PET-OMat-S (machine-learned potential) run on monoclinic PbSi7 in Cm, monoclinic (remark: without LO-TO splitting) finished: highest Γ-point phonon frequency = 493 cm^-1
r2SCAN meta-GGA run on monoclinic Ag2CdSiSe3Te in Cm, monoclinic, biaxially strained by +3% in the (100) plane, cell otherwise fixed (remark: without LO-TO splitting) finished: highest Γ-point phonon frequency = 374 cm^-1
HISS run on cubic magnesium peroxide, biaxially strained by -4.5% in the (001) plane, cell otherwise fixed (remark: without LO-TO splitting) finished: highest Γ-point phonon frequency = 1102 cm^-1
PET-OMAD-S (machine-learned potential) run on monoclinic In2SnSe4 in C2/m, monoclinic (remark: without LO-TO splitting) finished: highest Γ-point phonon frequency = 186 cm^-1
GGA-PBEsol run on tetragonal silver lanthanum molybdate in I-4, tetragonal (remark: without LO-TO splitting) finished: highest Γ-point phonon frequency = 874 cm^-1
HSE06 hybrid DFT run on kesterite silver zinc tin sulfide (remark: without LO-TO splitting) finished: highest Γ-point phonon frequency = 346 cm^-1
GAM run on tetragonal Sc2AlN3 in I4/mmm, tetragonal, under 1.5 GPa pressure (remark: without LO-TO splitting) finished: highest Γ-point phonon frequency = 691 cm^-1
r2SCAN meta-GGA run on cubic CaYCuZn in F-43m, cubic (remark: without LO-TO splitting) finished: highest Γ-point phonon frequency = 205 cm^-1
GGA-PBEsol run on anti-Ruddlesden-Popper Ca4Sb2O in I4/mmm (remark: without LO-TO splitting) finished: highest Γ-point phonon frequency = 342 cm^-1
HSE06 hybrid DFT run on orthorhombic ZrSn2 in Cmcm, orthorhombic (remark: without LO-TO splitting) finished: highest Γ-point phonon frequency = 200 cm^-1
GGA-PBEsol run on tetragonal Ca4Zn in I4/m, tetragonal (remark: without LO-TO splitting) finished: highest Γ-point phonon frequency = 175 cm^-1
PET-OMat-S (machine-learned potential) run on tetragonal HgSnN2 in I-42d, tetragonal (remark: without LO-TO splitting) finished: highest Γ-point phonon frequency = 627 cm^-1
SevenNet-0 (machine-learned potential) run on tetragonal Y3Ru2Ni in P4/mmm, tetragonal, biaxially strained by +2% in the (110) plane, cell otherwise fixed (remark: without LO-TO splitting) finished: highest Γ-point phonon frequency = 183 cm^-1
GGA-PBEsol run on monoclinic Ag5In in C2/m, monoclinic (remark: without LO-TO splitting) finished: highest Γ-point phonon frequency = 169 cm^-1
HSE12s run on orthorhombic KAuSe in Cmcm, orthorhombic (remark: without LO-TO splitting) finished: highest Γ-point phonon frequency = 232 cm^-1
GGA-PBEsol run on tetragonal ordered Sr0.5Ca0.5Te in P4/mmm, tetragonal (remark: without LO-TO splitting) finished: highest Γ-point phonon frequency = 147 cm^-1
PET-OMat-S (machine-learned potential) run on trigonal PdAuIn2 in P-3m1, trigonal (remark: without LO-TO splitting) finished: highest Γ-point phonon frequency = 167 cm^-1
HISS run on tetragonal Zn2PdNi in P4/mmm, tetragonal (remark: without LO-TO splitting) finished: highest Γ-point phonon frequency = 243 cm^-1
SevenNet-l3i5 (machine-learned potential) run on trigonal Eu2O2Se in P-3m1, trigonal, [11-20] axis strained uniaxially by -2% (remark: without LO-TO splitting) finished: highest Γ-point phonon frequency = 365 cm^-1
DFT-LDA run on rhombohedral ZrSn2Te6 in R-3, rhombohedral (remark: without LO-TO splitting) finished: highest Γ-point phonon frequency = 197 cm^-1
r2SCAN+rVV10 run on trigonal GeBi4Te7 in P-3m1, trigonal, [1-100]–[0001] shear strain: +1.5% (remark: without LO-TO splitting) finished: highest Γ-point phonon frequency = 152 cm^-1
GGA-PBEsol run on orthorhombic lanthanum niobate in Cmc2_1, orthorhombic (remark: without LO-TO splitting) finished: highest Γ-point phonon frequency = 791 cm^-1; vs experiment: LaNbO4 (monoclinic fergusonite, C2/c): highest zone-centre phonon 803.4 cm⁻¹ (powder, 300 K, Raman spectroscopy)
r2SCAN meta-GGA run on rhombohedral NbTa2C2 in R-3m, rhombohedral, same cell size and shape as NbV2C2 (remark: without LO-TO splitting) finished: highest Γ-point phonon frequency = 767 cm^-1
GGA-PBEsol run on orthorhombic LiTlInNbTe4 in I222, orthorhombic (remark: without LO-TO splitting) finished: highest Γ-point phonon frequency = 294 cm^-1
GGA-PBEsol run on tetragonal TiCuAl6 in P4/mmm, tetragonal (remark: without LO-TO splitting) finished: highest Γ-point phonon frequency = 339 cm^-1
r2SCAN meta-GGA run on trigonal ordered Hg0.75Zn0.25S0.75Se0.25 in P3m1, trigonal (remark: without LO-TO splitting) finished: highest Γ-point phonon frequency = 317 cm^-1
GGA-PBEsol run on trigonal Ga7AlN5As3 in P3m1, trigonal, -1.5% biaxial strain parallel to (0001) (remark: without LO-TO splitting) finished: highest Γ-point phonon frequency = 607 cm^-1
GGA-PBEsol run on monoclinic Ag3Tl2BiO6 in C2/m, monoclinic, +0.8% biaxial strain parallel to (100) (remark: without LO-TO splitting) finished: highest Γ-point phonon frequency = 525 cm^-1
HSE12s run on orthorhombic Ti2TaAl5 in Pmmm, orthorhombic (remark: without LO-TO splitting) finished: highest Γ-point phonon frequency = 361 cm^-1
GGA-PBEsol run on tetragonal Sc3RuAg2 in P4/mmm, tetragonal (remark: without LO-TO splitting) finished: highest Γ-point phonon frequency = 292 cm^-1
GGA-PBEsol run on La6Cu3Ni in Amm2, +1% uniaxial strain along [010], other dimensions held (remark: without LO-TO splitting) finished: highest Γ-point phonon frequency = 126 cm^-1
r2SCAN meta-GGA run on trigonal B3As2Sb in P3m1, trigonal, -2.25% biaxial strain parallel to (10-10) (remark: without LO-TO splitting) finished: highest Γ-point phonon frequency = 739 cm^-1